1. zinc-blende GaAs (F-43m): WC calculated smallest direct gap 0.359 eV; vs experiment: band gap 1.42 eV (300 K, bulk)
2. Ruddlesden-Popper Sr2ZrO4 (I4/mmm, tetragonal), +1.6% biaxial strain in the (001) plane: RPBE calculated smallest direct gap 3.266 eV
3. Ge3SiO8 (Cmmm, orthorhombic), +1.5% biaxial strain in the (100) plane: PBE0@PBE calculated smallest direct gap 4.061 eV
4. ZrSi3O8 (Fmm2, orthorhombic): HSE06@PBE calculated smallest direct gap 6.562 eV
5. InB3P4 (P-43m, cubic): PBEsol0 calculated smallest direct gap 1.257 eV
6. h-boron nitride (P6_3/mmc, hexagonal), at 0.5 GPa: HSE06@PBE calculated smallest direct gap 4.743 eV; vs experiment: BN (hexagonal (layered), P63/mmc): smallest direct gap 6.42 eV (film, 300 K, photocurrent excitation spectroscopy)
7. InGaS3 (R3c, rhombohedral), +1.5% shear strain between [11-20] and [1-100]: DFT (PBE) calculated smallest direct gap 0.291 eV; vs experiment: unstrained InGaS3 (P61): band gap 2.73 eV (imaging spectroscopic ellipsometry)
8. BiSbS3, sheet: PBE+D3 calculated smallest direct gap 1.039 eV
9. Sr2CP2Cl2 (C2/m, monoclinic), -3% biaxial strain in the (001) plane, other dimensions held: GLLB-SC calculated smallest direct gap 2.561 eV
10. monoclinic hafnium oxide (P2_1/c, monoclinic), -1.5% biaxial strain in the (001) plane: HSE06@PBE calculated smallest direct gap 6.043 eV; vs experiment: unstrained HfO2 (monoclinic, P21/c): smallest direct gap 5.61 eV (powder, 300 K, diffuse reflectance)
11. Pb2SSe (R-3m, rhombohedral): revPBE calculated smallest direct gap 0.706 eV; vs experiment: PbS0.5Se0.5 (alloy, Fm-3m): band gap 0.33 eV (300 K)
12. CaMgPI (R3m): PBE0@PBE calculated smallest direct gap 3.991 eV